Calculated properties

Compound & Space group & System & Theory & Remark & Result & measured \\
\hline
Zr2Mo2CrC5 & R3m & -2% uniaxial strain along [0001] & DFT-PBEsol & - & average volume per atom 10.6 Å^3/atom & - \\
orthorhombic InB$_3$AsSb$_3$ & Amm2 & - & DFT-HSE06 & doubtful & absorption index k at 589 nm 0.270 & - \\
cubic Pb$_3$MgO & Pm-3m & - & MACE-MPA-0 (machine-learned potential) & - & G$_{VRH}$ 11.12 GPa; E$_{VRH}$ 31.30 GPa; C11 91.88 GPa; C12 38.08 GPa; C44 5.56 GPa; ν (Hill average) 0.407 & - \\
trigonal Hf$_3$PtSe$_8$ & P-3m1 & - & r2SCAN+D3(BJ) & - & lattice parameter along the a axis 3.732 Å; lattice parameter c 24.08 Å; ρ 7.786 g/cm³; mean nearest-neighbour distance 2.623 Å & - \\
Ti10Zn8AlGa & I4/mmm & - & DFT-HSE06 & - & ΔE$_f$ -0.22 eV atom⁻¹ & - \\
monoclinic Ag$_2$CdSnTeS$_2$Se & Cm & uniaxial strain ∥ [010]: -1.2% & PET-MAD-S 1.6+D3(BJ) (machine-learned potential) & - & E$_{strain}$ 0.500 meV/atom; longitudinal stress in uniaxial tension (+) or compression (−) -0.476 GPa & - \\
monoclinic TaRh & P2$_1$/m & - & r2SCAN-L & doubtful: it includes the strain energy of another functional's geometry & ΔE$_f$ -0.43 eV atom⁻¹ & - \\
rhombohedral zinc indium selenide (ZnIn$_2$Se$_4$) & R3m & +3% biaxial strain parallel to (0001) & HSE06+D3 & - & lattice parameter along the a axis 4.165 Å; lattice parameter c 37.94 Å; ρ 5.339 g/cm³; mean nearest-neighbour distance 2.584 Å; shortest Se–X distance (X in the first shell) 2.467 Å; distance from Se to its farthest first-shell neighbor 2.858 Å & unstrained ZnIn2Se4 (defect chalcopyrite, I-4): density 5.44 g/cm³ \\
orthorhombic lithium metasilicate (Li$_2$SiO$_3$) & Cmc2$_1$ & - & rigid-ion Morse (force field) & - & average volume per atom 10.0 Å^3/atom & volume 9.84 Å³/atom (diffraction) \\
trigonal Mn$_2$FeNi$_9$ & P-3m1 & - & MS-B86bl & - & net spin moment 1.35 μB per atom & - \\
Hg2Mg2STe3 & Pmmm & - & optB88-vdW & - & N(E) within ~0.2 eV of E$_F$ 0.268 states/eV per atom & - \\
tetragonal RbBrF & I4/mmm & - & DFT-HSE06 & - & m$_e$* 1.13 mₑ & - \\
tetragonal Cs$_2$Ba$_2$AsSb & P4mm & - & DFT-HSE06 & - & m$_e$* 0.28 mₑ & - \\
monoclinic NaHgSe & C2/m & - & WC & - & average volume per atom 27.4 Å^3/atom & - \\
trigonal NiAgPd$_2$In$_2$ & P3m1 & - & rMS-RPBEl & - & ΔE$_f$ -0.30 eV atom⁻¹ & - \\
orthorhombic MoCo$_3$NiSi$_7$ & Pmm2 & - & DFT-r2SCAN & - & N(E) within ~0.4 eV of E$_F$ 0.260 states/eV per atom & - \\